At the DFT (r2SCAN) level, a (010) slab of In4NP2As (space group #8) (t_film = 10.1 Å) shows an ionisation energy of 5.23 eV.
According to SCAN+rVV10, a (010) slab of Cd2BaCs2Te4 (space group #12) (t_film = 9.4 Å) has an ionisation energy of 3.98 eV.
At the DFT (r2SCAN) level, a (10-10) slab of RhNaRb2Cl6 (space group #164) (t_film = 12.0 Å) shows an ionisation energy of 5.61 eV.
At the hybrid DFT (HSE06) level, a (001) slab of V4MgS8 (space group #216) (t_film = 4.9 Å) (remark: doubtful: the cells may be in different spin or electronic states, so their differences needn't come from the stated change) shows an ionisation energy of 6.35 eV.
At the HSEsol level, a (010) slab of dicopper tin trisulfide (space group #44) (t_film = 17.1 Å) (remark: doubtful: this k-mesh is coarse for a metal) shows an ionisation energy of 5.43 eV. In the lab, Cu2SnS3 (Cc) shows an ionisation energy of 5.18 eV (powder, photoemission yield spectroscopy).
At the HSE12 level, a (001) slab of yttrium orthoaluminate (space group #62) (t_film = 7.7 Å) shows an ionisation energy of 7.59 eV.
At the mBEEF level, the (001) surface of Sr3SeTe2 (space group Immm) (20.6 Å film) shows an ionisation energy of 4.68 eV.
At the r2SCAN+SOC level, a (110) slab of SnCuScS3 (space group #36) (t_film = 3.6 Å) shows an ionisation energy of 5.18 eV.
At the HLE17 level, a (100) slab of Al2Ga3As2Sb3 (space group #119) (t_film = 6.3 Å) (remark: doubtful: the cells may differ in a second way, such as a distortion that only some of them made, so their differences needn't come from the stated change) shows an ionisation energy of 5.88 eV.
According to hybrid DFT (HSE06), a (101) slab of Hf2La2O5Se2 (space group #139) (t_film = 4.0 Å) has an ionisation energy of 5.48 eV.
According to DFT (r2SCAN), a (100) slab of AlAgMg2Se4 (space group #121) (t_film = 11.9 Å) has an ionisation energy of 6.13 eV.
According to DFT (PBEsol), a (110) slab of aluminum monoxycarbide (space group #122) (t_film = 6.2 Å) has an ionisation energy of 5.35 eV.
At the hybrid DFT (HSE06) level, the (010) surface of NaHgSe (space group C2/m) (5.4 Å film) shows an ionisation energy of 5.33 eV.
At the DFT (PBEsol) level, a (010) slab of ZnMg2O3 (space group #40) (t_film = 7.9 Å) shows an ionisation energy of 5.81 eV.
At the HSE03 level, the (110) surface of SrYAgSSe2 (space group Cmcm) (7.8 Å film) shows an ionisation energy of 5.47 eV.
At the hybrid DFT (HSE06) level, a (100) slab of BaSe2S (space group #113) (t_film = 3.5 Å) shows an ionisation energy of 4.76 eV.
According to MS0, the (001) surface of AuCuSeS3 (space group P21/m) (22.9 Å film) has an ionisation energy of 5.22 eV.
At the DFT (PBEsol) level, a (110) slab of CsCl-type cesium hydride (t_film = 7.9 Å) shows an ionisation energy of 2.78 eV.
According to DFT (r2SCAN), a (110) slab of strontium carbonate (space group #40) (t_film = 5.4 Å) has an ionisation energy of 5.98 eV.
According to DFT (r2SCAN), a (110) slab of TaRb3Se2Po2 (space group #42) (t_film = 17.0 Å) has an ionisation energy of 4.92 eV.
According to DFT (PBEsol), the (11-20) surface of HgZn3S4 (space group P3m1) (7.7 Å film) has an ionisation energy of 6.05 eV.
At the DFT (r2SCAN) level, a (11-20) slab of NaF3 (space group #166) (t_film = 5.6 Å) shows an ionisation energy of 8.20 eV.
According to DFT (r2SCAN), a (110) slab of Zr2Sc2O7 (space group #12) (t_film = 15.8 Å) has an ionisation energy of 7.11 eV.
At the r2SCAN+rVV10 level, a free-standing 2D crystal of GeAs2Te4 (space group #166) (1 monolayer) shows an ionisation energy of 4.83 eV.
At the optB88-vdW level, a (010) slab of BiIn2IrO8 (space group #65) (t_film = 3.5 Å) (remark: not the ground state) shows an ionisation energy of 5.86 eV.
At the HSEsol level, a (11-20) slab of calcium zinc oxysulfide (space group #186) (t_film = 7.5 Å) shows an ionisation energy of 6.01 eV.
At the DFT (PBEsol) level, the (10-10) surface of Ca2H3Br (space group P-3m1) (10.0 Å film) shows an ionisation energy of 3.07 eV.
According to HSE03, the (100) surface of TiSi2C3 (space group Imm2) (9.4 Å film) has an ionisation energy of 5.05 eV.
At the hybrid DFT (HSE06) level, a (11-20) slab of Zn2MgN2 (space group #164) (t_film = 8.3 Å) shows an ionisation energy of 5.12 eV.
At the DFT (r2SCAN) level, a (010) slab of In5NP3As (space group #8) (t_film = 4.0 Å) shows an ionisation energy of 5.64 eV.
According to SCAN+rVV10, a (100) film of Fr2SnI4 (about 12 Å thick (on the ordered crystal's own axes), with Br for the outermost I) has an ionisation energy of 4.86 eV.
According to DFT (r2SCAN), a (110) slab of K3BP2 (space group #15) (t_film = 6.2 Å) has an ionisation energy of 2.94 eV.